| formula | space group | system | theory | result | experimental value |
|---|---|---|---|---|---|
| chalcopyrite CuGaSe2 | I-42d | - | r2SCAN meta-GGA | volume 21.9 Å³ per atom | volume = 21.76 Å³/atom (293 K, diffraction) |
| Ni$_{2}$PtCuN | P4/mmm | - | r2SCAN meta-GGA | density 11.85 g/cm³; energy above competing phases 95 meV/atom; cohesive energy 4.73 eV/atom; states at Fermi level 0.60 per eV per atom | - |
| ZnGeP$_{2}$S$_{6}$ | R3 | - | r2SCAN with independent particles and HSE06's gap, at 589 nm | birefringence at 589 nm, if that lies below the direct gap 0.491; refractive index at 589 nm, if that lies below the direct gap 2.80 | - |
| LiHfSe2 | R-3m | - | r2SCAN+rVV10 | density 7.30 g/cm³; energy above competing phases 40 meV/atom; cohesive energy 4.88 eV/atom; states at Fermi level 0.33 per eV per atom | - |
| tungstia | Cmcm | - | r2SCAN+rVV10 | lowest optical vibration at Γ 72 cm⁻¹; highest vibration at Γ, with the longitudinal shift 1020 cm⁻¹; mean frequency of the polar vibrations 115 cm⁻¹ | - |
| Zr2Si | I4/mcm | - | r2SCAN+rVV10 | magnetic moment 0.00 μB per atom | - |
| Ti$_{2}$WAl | Fm$\bar{3}$m | - | r2SCAN meta-GGA | density 8.00 g/cm³; energy above competing phases 21 meV/atom; cohesive energy 5.50 eV/atom; states at Fermi level 0.73 per eV per atom | - |
| Li$_{2}$AgB$_{2}$ | R$\bar{3}$m | - | r2SCAN+rVV10 | density 4.11 g/cm³; cohesive energy 3.95 eV/atom; states at Fermi level 0.176 per eV per atom | - |
| Ho2CrO6 | I41/acd | - | r2SCAN meta-GGA | formation energy -3.04 eV per atom | - |
| disodium disilicate | Ccc2 | - | a learned potential | height above the crystal of the lowest other structure that a search finds, as a learned potential, and not DFT, relaxes both -16 meV per atom | - |
| Sc4Ir7Si6 | Im-3m | - | r2SCAN meta-GGA | density 10.89 g/cm³; energy above competing phases -29 meV/atom; cohesive energy 6.66 eV/atom; states at Fermi level 0.37 per eV per atom | - |
| Cs$_{3}$Li$_{2}$GeAs$_{3}$ | R32 | - | r2SCAN+rVV10 | density 4.17 g/cm³; cohesive energy 2.70 eV/atom | - |
| Na$_{5}$MgSnSb | P$\bar{6}$m2 | - | derived from G0W0@r2SCAN (with r2SCAN's spin-orbit coupling added) | theoretical mismatch between 0.8 eV and the gap by G0W0 with spin-orbit coupling 0.15 eV | - |
| SmThN$_{2}$Br | P2/m | - | r2SCAN meta-GGA | formation energy -2.04 eV per atom | - |
| Na4Te3 | I-43d | - | r2SCAN+rVV10 | density 3.90 g/cm³; energy above competing phases 181 meV/atom; cohesive energy 2.50 eV/atom; states at Fermi level 0.62 per eV per atom | - |
| La$_{4}$Ti$_{3}$O$_{12}$ | R$\bar{3}$ | (0001)-oriented surface | r2SCAN meta-GGA | ionization energy 5.51 eV | - |